## lutetium nickel oxide Lu2NiO4 in P21/c
r2SCAN+U results
mass density: 9.52 g/cm³

## MgB2C2 in Cmce
derived from diffusion Monte Carlo on cohesion (with LDA's fixed nodes) and from the RPA on formation and cohesion (on r2SCAN's orbitals) results
RPA underbinding in the cohesive energy: 0.36 eV per atom

## CdMnGeO4 in Pnma
r2SCAN+U+rVV10 results
calculated E_g: 1.25 eV

## GeRuSiO6 in P42nm
r²SCAN results
calculated E_g: 0.85 eV

## terbium manganese molybdenum sulfide TbMnMo5S8 in P1
r²SCAN results
remark: 4f moments left out
net magnetization: 0.00 μB per atom

## AlN in Fm-3m
r2SCAN, harmonic results
lowest optical phonon frequency ω_opt(Γ) in r2SCAN (< 0 if imaginary): 466 cm^-1
highest q = 0 phonon frequency from the analytic part of the r2SCAN dynamical matrix: 466 cm^-1
lowest r2SCAN phonon frequency at zone-boundary points q = G/2 (negative if imaginary): 306 cm^-1
frequency of the most unstable phonon mode from r2SCAN (negative, or 0 if all modes are stable): 0 cm^-1
upper limit of the r2SCAN phonon spectrum: 905 cm^-1
first moment of the normalized r2SCAN phonon density of states: 500 cm^-1
observed: AlN (F-43m): highest zone-centre phonon = 646 cm⁻¹ (film, infrared spectroscopic ellipsometry)

## ScGeSeF5 in Imma
r2SCAN+rVV10 results
average volume per atom: 19.9 Å3/atom

## platinum gold zirconium oxide PtAu2ZrO5 in Pmn21
PET-OMat, harmonic, on a structure that the potential relaxed and DFT didn't results
frequency of the softest zone-centre optic mode with a machine-learning interatomic potential (negative when imaginary): 2 cm^-1
highest Γ-point phonon frequency without LO-TO splitting (machine-learning potential): 763 cm^-1
lowest vibrational wavenumber among modes that double the unit cell (machine-learned force field, negative when imaginary): 1 cm^-1
largest imaginary phonon frequency from a machine-learning potential (given as negative, 0 if none): 0 cm^-1
maximum phonon frequency (machine-learning potential): 781 cm^-1
MLIP-predicted mean phonon wavenumber: 312 cm^-1

## intermetallic CuBi3 in P21/c
r2SCAN+rVV10 results
mass density: 9.76 g/cm³
energy above the lowest-energy combination of other phases: 30 meV per atom
E_coh: 2.91 eV per atom
Fermi-level density of states: 0.18 per eV per atom

## MnFeB in C2/m, (10-2) surface
r²SCAN results
work function φ: 4.71 eV

## manganese tin sulfide MnSnS2 in C2/c
r2SCAN+rVV10 results
maximum magnetic moment on an individual atom: 4.04 Bohr magnetons
saturation magnetization: 0.00 T
min(E_non-FM) − E_FM: -157 meV per magnetic atom

## cobalt nickel germanide Co8NiGe in Cmmm
r²SCAN results
maximum magnetic moment on an individual atom: 1.97 Bohr magnetons
saturation magnetization: 1.53 T
abs((N_↑ − N_↓)/(N_↑ + N_↓)) at E_F: 56 %
min(E_non-FM) − E_FM: 7 meV per magnetic atom

## In12P10S3 in Cmc21
r2SCAN+rVV10 results
mass density: 4.57 g/cm³
energy above the lowest-energy combination of other phases: 23 meV per atom
E_coh: 3.47 eV per atom

## Ti2CrMn2C2 in I4/mmm
r²SCAN results
net magnetization: 0.50 μB per atom

## mercury zinc telluride Hg3ZnTe4 in I-42m
r2SCAN+rVV10 results
average volume per atom: 32.9 Å3/atom

## MgNb2RuSe6 in P2/m
r2SCAN+rVV10 results
average volume per atom: 19.9 Å3/atom

## strontium tungsten telluride Sr3WTe5 in I4/mcm
r²SCAN results
mass density: 5.79 g/cm³
energy above the lowest-energy combination of other phases: 355 meV per atom
E_coh: 3.79 eV per atom
Fermi-level density of states: 0.20 per eV per atom

## lanthanum aluminum chromium nitride La2AlCr2N5 in P-1
r²SCAN results
net magnetization: 0.00 μB per atom

## RhSiSb in P21/c
r2SCAN+rVV10 results
ΔH_f: -0.40 eV per atom

## intermetallic MgFeCu2 in P1
r²SCAN results
ΔH_f: -0.06 eV per atom

## Co4H in Pm-3m, (100) surface
r²SCAN results
specific surface energy: 2.01 J/m^2

## HfTiMnNiSi2 in P21/m, (2 0 -1) slab
r2SCAN+rVV10 results
work function φ: 3.52 eV

## gold iridium oxide Au2IrO3 in Pmn21
r²SCAN results
ΔH_f: -0.47 eV per atom

## Mo25Ge2Si8 in C2/c, spin-paired calculation
r²SCAN results
ΔH_f: -0.26 eV per atom

## cristobalite-type boron phosphate in I-4
r2SCAN0 results
calculated E_g^dir: 11.02 eV
mass density: 2.81 g/cm³
energy above the lowest-energy combination of other phases: -200 meV per atom
observed: density = 2.807 g/cm³ (tetragonal, X-ray density, hydrothermally grown)

## YZr2NbO8 in I-42m, (114) surface
r²SCAN results
specific surface energy: 1.25 J/m^2

## Ti4B2N in P-3m1
r²SCAN results
net magnetization: 0.00 μB per atom

## NiPo in P4/nmm, (100) surface, no spin
r2SCAN+rVV10 results
specific surface energy: 0.43 J/m^2

## intermetallic MnCo2ZnAl4 in R-3m
r²SCAN results
ΔH_f: -0.26 eV per atom

## potassium magnesium iridium hydride KMgIrH6 in P3m1
r²SCAN results
mass density: 2.82 g/cm³
energy above the lowest-energy combination of other phases: 50 meV per atom
E_coh: 3.02 eV per atom

## lithium nickel oxide Li11Ni13O32 in R32
r²SCAN results
K_0: 128 GPa

## zirconium cobalt nickel phosphide ZrCoNi2P in I-4m2
r2SCAN+rVV10 results
mass density: 7.98 g/cm³
energy above the lowest-energy combination of other phases: 133 meV per atom
E_coh: 5.51 eV per atom
Fermi-level density of states: 0.54 per eV per atom